Computed values

| compound | symmetry | system | expt. | functional | remark | result |
|---|---|---|---|---|---|---|
| Ni3Pb2S2 | R-3m | - | volume 17.51 Å³/atom (diffraction) | AM05 | - | volume 17.4 Å³ per atom |
| trigonal Sr₃ZnNb₂O₉ | P3̄m1 | - | - | r2SCAN+rVV10 | - | volume 12.8 Å³ per atom |
| orthorhombic Sr₂SCl₂ | Ibam | - | - | LDA | doubtful: it relaxed to a cell whose proportions differ from the given one's by over 8% | volume 29.0 Å³ per atom |
| Hf3Si3N8 | R3 | +0.75% uniaxial strain along [0001] | - | HSE06@PBE | - | calculated smallest direct gap 4.019 eV |
| monoclinic ZrGeO₄ | P2₁/c | - | ZrGeO4 (I41/a): volume 10.41 Å³/atom (diffraction) | r2SCAN | - | volume 11.0 Å³ per atom |
| trigonal Al₅GaN₆ | P31m | -4.5% strain along the [0001] axis, no transverse cell relaxation | - | PBEsol | - | mean distance to the nearest neighbour 1.870 Å; shortest distance from Al to its first shell of neighbours 1.862 Å; longest distance from Al to its first shell of neighbours 1.874 Å |
| face-centered cubic Ni | - | - | volume 10.94 Å³/atom (293 K, diffraction) | PBE | - | volume 10.9 Å³ per atom |
| Hf4S7Te | R3m | - | - | MACE-MPA-0 (machine-learned potential) | - | lowest optical phonon at the zone centre (negative if imaginary) 42.61 cm⁻¹ |
| orthorhombic CaZnAsI | Pmm2 | - | - | MS2 | doubtful: it includes the strain energy of another functional's geometry | formation energy -0.71 eV per atom |
| GeSn5N8 | Pm | - | - | SCAN | - | mean electron effective mass 0.14 electron masses |
| orthorhombic CuMnAsO₄ | Pnma | - | - | PBE+U | - | largest spin moment on one atom 4.630 μB |
| orthorhombic RuNbO₄ | Cmmm | (001) in-plane biaxial strain of +2.4% | - | MACE-MPA-0 (machine-learned potential) | - | energy relative to the unstrained cell 9.121 meV/atom; mean in-plane stress, positive in tension 5.162 GPa |
| tetragonal TiVO₄ | I4̄m2 | -3.6% strain along the [001] axis, no transverse cell relaxation | - | MACE-MPA-0 (machine-learned potential) | - | energy relative to the unstrained cell 9.282 meV/atom; uniaxial stress, positive in tension -7.156 GPa |
| orthorhombic AuAlF₄ | Cmmm | - | - | LDA | doubtful | hole mass (harmonic mean over directions) 1.775 m_e |
| monoclinic Ga₅AlP₆ | Cm | - | - | PBE+D3 | - | calculated smallest direct gap 1.407 eV |
| SnSi2 | P3m1 | - | - | PET-OMat-S (machine-learned potential) | - | bulk modulus 61 GPa |
| tetragonal AuSb₃ | I4/mmm | - | AuSb3 (Im-3m): volume 28.09 Å³/atom (diffraction) | PBEsol | - | volume 24.0 Å³ per atom |
| tetragonal Fe₃IrPtNi | P4mm | fixed Fe₃CoPtNi cell | - | PBEsol | - | net magnetic moment 1.59 μB per atom |
| orthorhombic WMo | Ama2 | (010)-plane biaxial strain: +1.6%, cell clamped out of plane | - | EAM (force field) | - | energy relative to the unstrained cell 17.05 meV/atom; mean in-plane stress, positive in tension 10.13 GPa |
| monoclinic Nb₂AsP | Cc | (001) in-plane biaxial strain of +1.6% | - | r2SCAN | - | volume 17.0 Å³ per atom |
| tetragonal Cd₂MgWO₆ | I4/m | fixed Sr₂MgWO₆ cell | - | PBEsol0 | - | calculated smallest direct gap 3.331 eV |
| monoclinic LaAsO₃ | P2₁/m | - | - | LDA | doubtful: it includes the strain energy of another functional's geometry | formation energy -2.71 eV per atom |
| tetragonal KLiTe | P4/nmm | (001) in-plane biaxial strain of +1% | unstrained KLiTe (P4/nmm): volume 30.12 Å³/atom (diffraction) | PBEsol | - | volume 29.4 Å³ per atom |
| tetragonal PbSnZr₂O₆ | P4/mmm | - | - | PBEsol | doubtful | mean electron effective mass 0.26 electron masses |